Calculated properties

Task: estimate the PET-OMat-S (machine-learned potential) result for Ta₆CN₂ (space group C2/m).
Answer: ΔEf -0.79 eV atom⁻¹

Task: estimate the GGA-PBE result for Sc₂ReO₅ (space group P4/n) (remark: doubtful).
Answer: average electron effective mass 0.54 m_0

Task: estimate the WC result for Ga4P3Sb (space group Amm2) (remark: without LO-TO splitting).
Answer: highest phonon wavenumber at q = 0 (without LO–TO splitting) 358 1/cm

Task: estimate the GLLB-SC result for Cu₃NbSe₃S (space group R3m) (+2% biaxial strain parallel to (112̄0)).
Answer: computed energy gap 2.32 eV

Measurements on unstrained SrTiO3 (Pm-3m) find a volume of 11.91 Å³/atom (diffraction).
Q: What does PET-OMAD-S (machine-learned potential) give for cubic STO (space group Pm3̄m) (+0.5% biaxial strain parallel to (001))?
A: The atomic volume is 11.9 A^3/atom.

Q: What does GW (G0W0@PBE) give for H₂CdSnO₄ (space group Pm)?
A: The computed energy gap is 2.63 eV.

Q: What does vdW-DF-cx give for PdAuAg6 (space group P4/mmm)?
A: The DOS within ~0.2 eV of EF is 0.223 states/eV per atom.

Q: What does revTPSS give for AgIn₂Sn (space group Cmmm)?
A: The computed energy gap is 0.00 eV.